Simulation summary

- beta-GaSe [P63/mmc], -2.25% biaxial strain in the (0001) plane: PBE+D3(BJ) volume 23.8 Å3/atom; vs experiment: unstrained GaSe (P63/mmc): volume 24.24 Å³/atom (diffraction)
- PtPdGeSi [#6], +1.5% biaxial strain in the (001) plane: SevenNet-0 (machine-learned potential) volume 16.2 Å3/atom
- V$_8$RbO$_{16}$ [#2]: PBE+U volume 12.3 Å3/atom
- TaZrBa$_2$O$_6$ [#123], -1% uniaxial strain along [100]: MACE-MPA-0 (machine-learned potential) volume 14.7 Å3/atom